DFT results

SrZn₃Al₄ (space group P4/mmm); HSEsol; calculated band gap 0.00 eV
rutile GeO₂ (space group P4₂/mnm); HSE; calculated smallest direct gap 3.776 eV; vs measured: band gap 4.68 eV (rutile, 10 K, optical absorption)
Na2LiPO4 (space group I-42m); MACE-MPA-0 (machine-learned potential); formation energy -2.32 eV/atom
Ti₄Fe (space group I4/m), 3 GPa; r²SCAN; lattice constant a 7.095 Å; lattice constant c 2.981 Å; density 5.475 g/cm³; mean distance to the nearest neighbour 2.537 Å; shortest distance from Ti to its first shell of neighbours 2.537 Å; longest distance from Ti to its first shell of neighbours 2.981 Å
Zn₂HfO₄ (space group Fd3̄m); PET-MAD-S 1.6 (machine-learned potential); longitudinal speed of sound in a polycrystal 5.587 km/s; transverse speed of sound in a polycrystal 2.615 km/s; elastic Debye temperature 387.9 K
MgZn₂As₂ (space group P3̄m1); HSE; calculated smallest direct gap 1.495 eV; hole mass (harmonic mean over directions) 0.200 m_e; shear modulus (Hill average) 34.62 GPa; Young's modulus (Hill average) 88.64 GPa; elastic constant C11 132.8 GPa; elastic constant C12 48.33 GPa
Ca2PtAu (space group Fm-3m); WC; density of states within about 0.2 eV of the Fermi level 0.468 states/eV per atom; mean Fermi velocity 6.943 10⁵ m/s
ordered Ge₀.₅Si₃.₅C (space group R3m), under biaxial strain of -1% in the (0001) plane; AM05; density of states within about 0.2 eV of the Fermi level 0.131 states/eV per atom
Ba₃Fe₂PbO₉ (space group P3̄m1); MN12-SX (remark: not the ground state); calculated band gap 0.00 eV
WRh₂ (space group Cmcm); optB88-vdW; formation energy -0.25 eV/atom
YScIn₂N₄ (space group C2/m), under biaxial strain of +2.4% in the (001) plane; MACE-MPA-0 (machine-learned potential); volume 13.4 Å³/atom
zinc-blende CdTe; HSE; volume 35.3 Å³/atom; vs measured: volume 34.01 Å³/atom (diffraction)